Simulation summary

PtN2 (platinum nitride) [Pa-3], (111)-plane biaxial strain: -1.5% | LDA | volume: 8.9 Å³/atom
GaS (gallium sulfide) [Pnnm], initial symmetry Pnnm | RPA@r2SCAN (remark: doubtful: it includes the strain energy of another functional's geometry) | energy of formation: -0.80 eV/atom; vs experiment: GaS (P63/mmc): formation enthalpy = -209.3 kJ/mol (298 K)
V3B4 (vanadium boride) [Immm], P = 4 GPa | PET-OMAD-S (machine-learned potential) | volume: 8.2 Å³/atom; vs experiment: V3B4 (Immm) at ambient pressure: volume = 8.62 Å³/atom (295 K, diffraction)
Ta-Nb-Ni compound Ta3Nb2Ni [Cmmm] | MACE-MPA-0 (machine-learned potential) (remark: without LO-TO splitting) | top optical phonon: 189 cm-1
Ti2Ag3 [I4/mmm] | GGA-PBEsol | density of states within about 0.2 eV of the Fermi level: 0.959 states/eV per atom | spin polarisation near the Fermi level: -2.79 % | elastic constant C11: 128.2 GPa | elastic constant C12: 140.9 GPa | elastic constant C13: 114.9 GPa | elastic constant C33: 168.3 GPa
Rb2SnH5F [I4mm] | PET-MAD-S 1.6 (machine-learned potential) | volume: 17.8 Å³/atom
Ge4N8SiZr [I-4] | PET-OMat-S (machine-learned potential) (remark: doubtful: the cell is unstable against strain in DFT) | elastic constant C11: 185.9 GPa | elastic constant C12: 202.0 GPa | elastic constant C13: 140.1 GPa | elastic constant C33: 221.0 GPa | elastic constant C44: 80.77 GPa
V2WRe2 [R-3m] | RPA@r2SCAN | energy of formation: -0.23 eV/atom
InGa2Al2P5 (indium gallium aluminum phosphide) [I-4m2], (001)-plane biaxial strain: -3% | GGA-PBEsol (remark: without LO-TO splitting) | top optical phonon: 470 cm-1
Nb-Ag compound NbAg [P4/nmm] | r²SCAN | density: 9.307 g/cm³ | mean distance to the nearest neighbour: 2.791 Å | lattice constant a: 3.425 Å | lattice constant c: 6.107 Å | mean distance from the Ag site to its 14 nearest neighbours: 3.057 Å
CuScSeTe [R3m] | r²SCAN | volume: 27.1 Å³/atom
SnS (tin sulfide) [Amm2] | HSE06 | density of states within about 0.2 eV of the Fermi level: 0.028 states/eV per atom
ordered In0.75Ga0.25P [Amm2], (001)-plane biaxial strain: +2.25% | LDA (remark: doubtful: the gap is so narrow that the bands may be inverted) | mean electron mass: 0.03 m_e
Nb2Sn3S10 (niobium tin sulfide) [C2/m] | r2SCAN+D3(BJ) | energy of formation: -0.81 eV/atom
Ti8Ge (titanium germanide) [I4/mmm] | PBEsol+DMFT | computed band gap: 0.00 eV
Pt2S3Se3Sn [P3m1] | r2SCAN+D3(BJ) | volume: 21.3 Å³/atom
Hg7Se5Te2 [R3m], (0001)-plane biaxial strain: -1.5% | r²SCAN | lattice constant a: 4.393 Å | lattice constant c: 77.45 Å | density: 7.907 g/cm³ | mean distance to the nearest neighbour: 2.687 Å | shortest distance from Te to its first shell of neighbours: 2.790 Å | longest distance from Te to its first shell of neighbours: 2.830 Å
Au2PbSb (gold lead antimonide) [P4/mmm] | PBEsol+D3(BJ) | density of states within about 0.2 eV of the Fermi level: 0.429 states/eV per atom | mean Fermi velocity: 11.43 10⁵ m/s
cubic BaFeO3 [Pm-3m], under uniaxial strain of -1.2% in the [001] direction | TPSS | computed band gap: 0.00 eV
Sr2CaPBi [P4/mmm], at 6 GPa | HSE06 | volume: 31.5 Å³/atom
NbS4Se4W3 [P-6m2], (0001)-plane biaxial strain: -1% | HSE06+D3(BJ) | computed band gap: 0.00 eV
SnSbF5 [P1], on the lattice of GeSbF5 | rev-vdW-DF2 | mean distance to the nearest neighbour: 2.107 Å | mean distance from the Sn site to its 3 nearest neighbours: 2.232 Å
Ca2SiTe4 [Imma], Imma order with 62% unlike pairs | GGA-PBEsol | density: 4.988 g/cm³ | mean distance to the nearest neighbour: 3.046 Å | lattice constant a: 6.633 Å | lattice constant b: 12.07 Å | lattice constant c: 10.29 Å
BaNi4InO7 (barium nickel indium oxide) [F-43m], magnetic configuration: parallel | AM05 | net moment: 0.67 μB/atom
BInLi2S4 [Aem2] | PET-MAD-S 1.6 (machine-learned potential) | energy of formation: -1.00 eV/atom
C6H10Cl4N4Ni [P-1] | r2SCAN+rVV10 | volume: 11.8 Å³/atom
Ba-Mg-Bi compound Ba2MgBi2 [Cmc2_1], under uniaxial strain of -1.6% in the [010] direction | r²SCAN | longest distance from Mg to its first shell of neighbours: 3.118 Å | mean transverse strain: 0.507 %
antifluorite ORb2, P = 1.5 GPa | DSH+SOC | computed smallest direct gap: 5.261 eV
C44H34N2S6 [P-1] | r2SCAN+D3(BJ) (remark: doubtful: it includes the strain energy of another functional's geometry) | energy of formation: -0.04 eV/atom
CaMgCu2As2 (calcium magnesium copper arsenide) [P-3m1], same cell size and shape as CaMgCu2P2 | r²SCAN | reflectance at 589 nm: 43.18 % | refractive index at 589 nm: 4.446 | extinction coefficient at 589 nm: 1.281 | refractive index at 193 nm: 1.589 | extinction coefficient at 193 nm: 1.983
BaCuTiH6 (barium copper titanium hydride) [F-43m], under uniaxial strain of -1% in the [111] direction | GGA-PBEsol | lattice constant a: 7.554 Å | density: 3.926 g/cm³ | mean distance to the nearest neighbour: 1.933 Å | shortest distance from H to its first shell of neighbours: 1.813 Å | longest distance from H to its first shell of neighbours: 1.959 Å | mean transverse strain: 0.538 %
Cs-Au-Bi compound Cs2AuBi [Cmcm] | PET-OMat-S (machine-learned potential) | volume: 46.5 Å³/atom